Computed values

When Be2SiO4 (R-3) is measured, the band gap is 8.5 eV (single crystal, 300 K, estimate from VUV reflection and luminescence excitation spectra). With HSE, we obtain for Be2SiO4 in R-3 a theoretical energy gap of 7.89 eV.
Calculations on orthorhombic Ba3VO6 in Cmc2_1, orthorhombic with HSE yield a theoretical smallest direct band-gap energy E_g,dir of 1.15 eV.
Calculations on trigonal Sc3AgGa2 in P-3m1, trigonal with r²SCAN yield a ratio of the two largest principal plasma energies (smaller/larger) of 1, a fraction of incident solar radiation absorbed by a flat surface of 48 %, a daylight transmittance at a film thickness of 200 nm of 0.00 %, a negative of the ratio of the real to the imaginary part of the permittivity at 555 nm of 0.00, a R(555 nm) of 49 % and a polarization-dependent reflectance difference (555 nm) of 0 points.
Calculations on In2V2O7 in Fd-3m with r²SCAN+U with the gap of HSE06, with independent particles yield a k (film, λ = 365 nm) of 0.16 and a film refractive index at 365 nm of 2.68.
Calculations on K2SnAs2S6 in P-3 with r²SCAN+rVV10 yield a formation enthalpy of -0.74 eV per atom.
In experiments on NaAuF4 (I4/mcm), the density is 5.88 g/cm³ (KBrF4 type, powder, X-ray density). With PBE0, we obtain for tetragonal sodium tetrafluoroaurate(III) in I4/mcm, tetragonal a theoretical smallest direct band-gap energy E_g,dir of 5.24 eV, a theoretical density of 5.70 g/cc and a decomposition energy (negative if stable) of -85 meV per atom.
With r²SCAN, we obtain for orthorhombic Sr3Ag11 in Immm, orthorhombic a theoretical density of 7.57 g/cc, a decomposition energy (negative if stable) of 21 meV per atom, an E_coh per atom of 2.83 eV per atom and an electronic density of states at the Fermi level N(E_F) of 0.30 per eV per atom.
With r²SCAN, we obtain for orthorhombic Ca2Pd2Bi in Immm, orthorhombic a theoretical density of 7.09 g/cc, a decomposition energy (negative if stable) of 48 meV per atom, an E_coh per atom of 3.72 eV per atom and an electronic density of states at the Fermi level N(E_F) of 0.37 per eV per atom.
With HSE, we obtain for hexagonal ordered Ba1.5Sr1.5SbN in P6_3/mmc, hexagonal a theoretical energy gap of 1.34 eV.
With HSE06, on the structure from HSEsol, of the electrons alone, at long wavelengths, we obtain for tetragonal Sr2OTe in P4/nmm, tetragonal a refractive index n (HSE06) of 2.166 and a Δn (HSE06) of 0.085.
In the lab, ZrSe2 (P-3m1) shows a density of 5.48 g/cm³ (hexagonal). Calculations on 1T-zirconium(IV) selenide with r²SCAN+D4 yield a theoretical density of 5.29 g/cc and a decomposition energy (negative if stable) of -134 meV per atom.
Calculations on tetragonal KCu4S3 in P4/mmm, tetragonal with r²SCAN yield a G of 21 GPa and an E-modulus of 57 GPa.
Calculations on a (310)-oriented surface of orthorhombic bismuth metasilicate in Cmc2_1, orthorhombic with r²SCAN yield a γ_surf of 0.68 J/m².
With r²SCAN, we obtain for rhombohedral CuGeAsS in R3m, rhombohedral a λ (r2SCAN, 0.1 holes/atom) of 0.16, a logarithmic average phonon frequency ω_log at 0.1 holes per atom in r2SCAN of 14.8 meV, an anisotropic T_c at a doping of 0.1 holes per atom (r2SCAN) of 0.0 K and a superconducting T_c at 0.1 holes/atom (r2SCAN) of 0.0 K.
With Meep, on r²SCAN, we obtain for Hg8Pb3 in P-1 a wire-grid polarizer extinction ratio at 248 nm of 12.1 dB and a TM transmittance of the wire-grid polarizer at 248 nm of 42 %.
With r²SCAN+rVV10, we obtain for half-Heusler ScRhTe a compression modulus of 125 GPa.
Calculations on PbZrO4 in P2/c with r²SCAN yield a compression modulus of 150 GPa.
With HSE, we obtain for monoclinic Al(NO3)3·6H2O in C2/c, monoclinic a total magnetic moment per atom of 0.00 Bohr magnetons per atom.
With r²SCAN, we obtain for tetragonal Ag2GaBS4 in I-4, tetragonal a cell volume per atom of 18.8 A^3/atom.
Calculations on orthorhombic LiSrSb in Pnma, orthorhombic with HSE yield an a-axis lattice thermal conductivity at 300 K (BTE, HSE06) of 3.03 W/(m K), a phononic thermal conductivity κ_ph parallel to the crystallographic b axis at 300 K from the BTE at the HSE06 level of 3.97 W/(m K), a κ_L,c (300 K, BTE, HSE06) of 2.38 W/(m K), a phonon mean free path at which the normalized cumulative κ_L reaches 0.5 (BTE with HSE06, T = 300 K) of 24.1 nm, an average lattice thermal conductivity without isotope scattering at 300 K from the Boltzmann transport equation using HSE06 of 3.16 W/(m K) and a Γ_4ph/Γ_total of heat-carrying modes (300 K, BTE, HSE06) of 19.0 %.
With phonons at Γ and the response to a field (r²SCAN+rVV10), we obtain for monoclinic BaSn3S4 in Pm, monoclinic an ε_s (AMSET input) of 24.3 and an effective polar-mode energy E_po of 25 meV.
Calculations on orthorhombic Mg2CdTeSe2 in Cmc2_1, orthorhombic with r²SCAN+rVV10 yield a lattice thermal conductivity along the a axis at 300 K from the Boltzmann transport equation with r2SCAN of 3.89 W/(m K), a b-axis lattice thermal conductivity at 300 K from the Boltzmann transport equation with r2SCAN of 4.28 W/(m K), a c-axis lattice thermal conductivity at 300 K from the Boltzmann transport equation with r2SCAN of 5.03 W/(m K), a cutoff MFP giving half of the total lattice thermal conductivity at 300 K by the BTE with the r2SCAN meta-GGA of 89.6 nm, an average lattice thermal conductivity κ_L at 300 K without isotope scattering (Boltzmann transport equation, r2SCAN) of 4.51 W/(m K) and a Γ_4ph/Γ_total of heat-carrying phonons at 300 K (r2SCAN, BTE) of 15.0 %.
With r²SCAN, we obtain for hexagonal GdCdSn in P6_3/mmc, hexagonal a G of 36 GPa and an E-modulus of 91 GPa.
With r²SCAN+rVV10, we obtain for rhombohedral NaSnS2 in R-3m, rhombohedral a cell volume per atom of 21.6 A^3/atom.
With PBEsol, with the gap widened to HSE06's, we obtain for rhombohedral SnP2S6 in R3, rhombohedral an electronic dielectric constant with a scissor shift to the HSE06 band gap of 6.1 and a static relative permittivity ε_r with the bandgap opened to match HSE06 of 10.2.
With r²SCAN, for the best-conducting or the mean polarisation, we obtain for orthorhombic Y3Ni2Cu9 in Immm, orthorhombic (remark: above a zero of ε1 at 7.83 eV that is too damped to count) an energy of the lowest-lying plasmon mode for the most conducting or the mean polarization of 12.66 eV.
With r²SCAN+U, we obtain for orthorhombic vanadium(II) oxide in Pmmn, orthorhombic a r2SCAN+U BTE phonon MFP at 50% thermal conductivity accumulation at 300 K of 76.1 nm, a four-phonon contribution to the total scattering rate of heat-carrying phonons at 300 K (BTE, r2SCAN+U) of 6.2 % and an enhancement of lattice thermal conductivity by isotopic purification at 300 K (r2SCAN+U) of 0.07 %.
Calculations on a (010)-oriented surface of orthorhombic MgHg2Te3 in Imm2, orthorhombic with r²SCAN+rVV10 yield a γ_surf of 0.25 J/m².
Calculations on trigonal MgZnNiTi3O9 in P3, trigonal with r²SCAN+U (remark: the magnetic order is undecided) yield a total magnetic moment per atom of 0.00 Bohr magnetons per atom.
Calculations on ZnSb4O9 in P2/c with Boltzmann equation in the hybrid HSE06 yield a wave-like tunneling fraction of κ_L at 300 K from the Boltzmann transport equation with HSE06 of 13.02 %, a ratio of the largest to the smallest principal lattice thermal conductivity at 300 K calculated with the HSE06 hybrid functional of 1.65, a κ_L along the lowest-κ_L direction (HSE06, 300 K) of 2.69 W/(m K), a mean relative phonon linewidth at 300 K (HSE06) of 2.6 % and an average lattice thermal conductivity at 300 K from the Boltzmann transport equation (HSE06) of 3.44 W/(m K).
With linear response in r²SCAN, we obtain for NdZnGa3 in I4mm an electron-phonon coupling parameter λ_el-ph of 0.33.
Calculations on rhombohedral ordered Cd0.5Zn0.5Te0.5Se0.5 in R3m, rhombohedral with G0W0 with spin-orbit coupling yield a theoretical energy gap of 1.62 eV.